Computed values

tetragonal V2NiAu (P4/mmm) / MVS / density of states within about 0.4 eV of the Fermi level: 1.019 states/eV per atom
tetragonal PbTe2 (I4/mcm) / HSE06 / density of states within about 0.4 eV of the Fermi level: 0.064 states/eV per atom
monoclinic La2ScInO6(010) surface (P2_1/c), film thickness 5.7 Å / PBEsol / surface energy: 1.1 J/m2
CuAlSnSe4 (Imma), Ni substituting for Cu, 1 in 4 / r²SCAN (remark: doubtful: the moment doesn't fit the electron count, so bands are partly filled on this k-mesh) / net spin moment of the cell: 1.207 μB / largest spin moment on one atom: 1.043 μB
tetragonal VAu3(110) surface (P4/nmm), film thickness 4.4 Å / r²SCAN / calculated band gap: 0.0 eV
rhombohedral LuAlB2O6 (R-3), Zn incorporated on the Al sublattice (ZnAl), 1-in-4 replacement / r²SCAN / lattice constant a: 4.694 Å / lattice constant c: 15.17 Å / mean distance from the doped site to its 6 nearest neighbours: 2.038 Å / change in volume per atom: 1.818 %
monoclinic ordered Mg0.2Zn0.8Se0.2S0.8 (Cm) / r²SCAN / volume: 21 Å³/atom
rhombohedral Mg4Ta3MnN8 (R-3m), neutral Mg monovacancy (VMg) (site 2 of 2), 32-atom supercell / HSEsol / net spin moment of the cell: 9.768 μB / largest spin moment on one atom: 4.175 μB
Zr3Ir2RhGa3 (P-62m) / r2SCAN+SOC / density of states within about 0.2 eV of the Fermi level: 0.484 states/eV per atom
cubic ZrNi4Cu (F-43m), Pt incorporated on the Ni sublattice (PtNi), 1-in-16 replacement / vdW-DF3-opt1 / density of states within about 0.4 eV of the Fermi level: 0.685 states/eV per atom
Pt2Se3Te (C2/m), sheet, 1 layer / r²SCAN / ionization energy: 5.4 eV
triclinic ordered ReS0.5Se0.5Te (P-1), two-dimensional structure, 1-layer slab / rVV10 / ionization energy: 5.1 eV
monoclinic InGaAl3O8 (Cm) / r²SCAN / density: 4.872 g/cm³ / mean distance to the nearest neighbour: 1.882 Å / lattice constant a: 10.31 Å / lattice constant b: 5.759 Å / lattice constant c: 4.930 Å / β of the conventional cell: 113.6 °
trigonal LaTlI (P-3m1), two-dimensional structure, 1-layer slab / r2SCAN+D3(BJ) / mean distance to the nearest neighbour: 3.156 Å / height between the outermost atoms: 8.304 Å / lattice constant a: 4.714 Å
TaPt5, (110) slab, t_film ≈ 14 Å, surface ∥ parent {311}_cubic, outermost Pt → Pd / HSE06 / density of states within about 0.2 eV of the Fermi level: 0.420 states/eV per atom
VCu3Ru5 (Imm2) / MACE-MPA-0 (machine-learned potential) / bulk modulus: 212 GPa
trigonal BSe (P-3m1), two-dimensional structure, 1-layer slab / r2SCAN+D3(BJ) (remark: doubtful) / mean electron mass: 0.30 m_e
cubic HfNi4Au (F-43m) / HSE06 / density of states within about 0.4 eV of the Fermi level: 0.431 states/eV per atom
tetragonal BaSrYTaO6 (I-4) / HSE06 / calculated band gap: 5.3 eV
LiLa2AuO2Se2 (P-4m2), Cd substituting for Li, 1 in 4 / PBEsol / lattice constant a: 4.095 Å / lattice constant c: 9.078 Å / mean distance from the doped site to its 8 nearest neighbours: 2.863 Å / change in volume per atom: 2.274 %
SrCa2O3 (P-3m1), (10-10) surface, 6.0 Å film / TPSS (remark: doubtful: it includes the strain energy of another functional's geometry) / surface energy: 1.8 J/m2
ilmenite ZnSnO3, Co incorporated on the Sn sublattice (CoSn), 1-in-8 replacement / BEEF-vdW (remark: doubtful) / calculated widest gap near the Fermi level: 0.593 eV; vs experiment: undoped ZnSnO3 (R-3): optical gap = 3.7 eV (at an unstated temperature, by optical absorption)
monoclinic ZrHgS2(100) surface (C2/c), film thickness 6.2 Å / rMGGAC / ionization energy: 5.5 eV
monoclinic BaAg3Sb2 (C2/m) / HSE06 (remark: doubtful: it includes the strain energy of another functional's geometry) / energy of formation: -0.5 eV/atom
cubic ScPdZn4 (F-43m), neutral Pd-on-Sc antisite (PdSc), 24-atom supercell / HSE12s (remark: doubtful) / density of states within about 0.4 eV of the Fermi level: 0.305 states/eV per atom
hexagonal VNbCSn(11-20) surface (P-6m2), film thickness 6.3 Å / PBEsol / work function: 4.0 eV
chalcopyrite AgAlS2, Ta incorporated on the Ag sublattice (TaAg), 1-in-10 replacement / r2SCAN+D3(BJ) (remark: doubtful: it includes the strain energy of another functional's geometry) / substitution energy: 3.4 eV
TiCoAl (Cmcm), (110) surface, 10.9 Å film / MACE-MPA-0 (machine-learned potential) / surface energy: 2.3 J/m2
tetragonal ordered ZrSe0.25S0.75 (I4mm) / RPA@r2SCAN / energy of formation: -1.6 eV/atom
rhombohedral PtS2 (R-3m), two-dimensional structure, 3-layer / r2SCAN+D3(BJ) / calculated band gap: 1.2 eV; vs experiment: PtS2 (1T layered, P-3m1): band gap = 1.03 eV (few layers, film, 3.8 nm, 77 K, STS)
SnSiO4 (I41md) / LDA (remark: doubtful: it includes the strain energy of another functional's geometry) / energy of formation: -2.4 eV/atom
hexagonal SrPd2Al (P6_3/mmc), neutral Pd-on-Al antisite (PdAl), 32-atom supercell / r²SCAN / density of states within about 0.4 eV of the Fermi level: 0.414 states/eV per atom